Benchmark for C4H14Cl2N2O6Zn (C2/c)

### Volume
| source | value | notes |
|---|---|---|
| r2SCAN+rVV10 | 9.27 Å³/atom | calculated |
| measured | 9.82 Å³/atom | 293 K, diffraction |